DFT results

Al5Co2MnPtIr [No. 6]; TPSS; calculated band gap: 0.00 eV
orthorhombic BaTiO3; GW (G0W0@PBE); calculated band gap: 3.73 eV [experimental value: BaTiO3 (perovskite, P4mm): band gap 3.3 eV (approximate)]
GaAlSe3 [No. 12]; vdW-DF-cx (remark: doubtful: the gap is so narrow that the bands may be crossed or inverted); calculated band gap: 0.13 eV
CsYO2 [P4mm], on the lattice of CsLaO2; rSCAN; calculated band gap: 0.55 eV
GaAl2As3 [No. 156]; r2SCAN+rVV10; calculated band gap: 1.61 eV
PtCu5 [No. 123], in the NiCu5 lattice; DFT (PBEsol); calculated band gap: 0.00 eV
Ge7S2Se5 [No. 166]; DFT (PBE); calculated band gap: 0.00 eV
AgI [Fm-3m]; PBE+D4; calculated band gap: 0.61 eV [experimental value: AgI (wurtzite, P63mc): band gap 2.8 eV (300 K)]
HfSiC2 [P63mc]; HSE06@PBE; calculated band gap: 1.88 eV
GeSiN2O [No. 8], -2.4% strain applied along the [001] axis; HSE06@PBE; calculated band gap: 5.22 eV
Cd3ZnF8 [No. 65]; HSE06@PBE; calculated band gap: 5.09 eV
CSi11 [No. 146]; DFT-LDA; calculated band gap: 0.19 eV
WMoSe2Te2 [No. 187], under biaxial strain of +1% in the (0001) plane; HSE06@PBE (remark: doubtful: the step to a band edge, which was taken from another method's bands, may not hold here); calculated band gap: 0.86 eV
CaZn2Sb2 [No. 139], under 4 GPa; DFT (PBEsol); calculated band gap: 0.00 eV [experimental value: CaZn2Sb2 (P-3m1) at ambient pressure: band gap 0.26 eV (polycrystal, thermal gap from the Seebeck maximum)]
Hf2Se3S, sheet; DFT (PBEsol); calculated band gap: 0.45 eV
m-HfO2; GW (G0W0@PBE); calculated band gap: 5.65 eV [experimental value: band gap 5.8 eV (monoclinic)]
Cs2Na2Sb2O5 [No. 8]; DFT (PBE); calculated band gap: 2.72 eV
Sn2GeSiO8 [No. 35], under biaxial strain of -1.2% in the (010) plane; HSE06@PBE; calculated band gap: 3.58 eV
Na3Li3As2 [No. 156]; DFT (PBE); calculated band gap: 0.67 eV
KLaMoO4 [I4mm]; DFT (PBE); calculated band gap: 0.00 eV
TaNb3As2P2 [No. 25]; r2SCAN+rVV10; calculated band gap: 0.00 eV
InS, sheet, uniaxially strained by +2.4% along a shortest lattice vector; HSE06 hybrid DFT; calculated band gap: 2.69 eV
InAlPSb [No. 160], under biaxial strain of -1% in the (0001) plane; r2SCAN+D3(BJ); calculated band gap: 0.63 eV
MgZnW2O8 [P2], +2% biaxial strain in the (001) plane; PBE0@PBE; calculated band gap: 5.53 eV
Fe3AsO7 [R3m], spins ferromagnetic; rSCAN; calculated band gap: 1.14 eV
cubic GeTe [No. 225]; WC+SOC (remark: doubtful: the gap is so narrow that the bands may be crossed or inverted); calculated band gap: 0.06 eV [experimental value: GeTe (amorphous): optical gap 0.7 eV (298 K, Tauc gap)]
Rb2Au2I5Cl [No. 8], under biaxial strain of -3% in the (100) plane; mBJ; calculated band gap: 0.38 eV
wurtzite SiC, initially wurtzite; GW (G0W0@PBE); calculated band gap: 3.14 eV [experimental value: band gap 3.3 eV (2H)]
Zn4GeSiO8 [No. 82]; HSE06@PBE; calculated band gap: 4.25 eV
CsBa2AsBr2 [No. 187], under biaxial strain of +0.75% in the (0001) plane; HSE06 hybrid DFT; calculated band gap: 1.52 eV
CdZn5S6 [No. 38]; PBE+D3(BJ); calculated band gap: 1.33 eV
Hf2ZrGeO8 [No. 10], under biaxial strain of -0.5% in the (001) plane; HSE06@PBE; calculated band gap: 4.44 eV